First-principles data

At the DFT-LDA level, MgTiO3 (space group P4mm) (at 2.5 GPa) shows a volume of 11.4 Å³ per atom. When MgTiO3 (R-3) at ambient pressure is measured, the volume is 10.26 Å³/atom (diffraction).

According to vdW-DF-C09, ordered BaZr0.5Hf0.5O3 (space group P4/mmm, #123) has a volume of 14.6 Å³ per atom.

At the GGA-PBEsol level, Pb2SSe (space group C2/m) shows a volume of 27.0 Å³ per atom.

According to GFN1-xTB (tight binding), ordered Si0.5Ge0.5 (space group P3m1, #156) (at 2 gigapascals) has a volume of 22.5 Å³ per atom.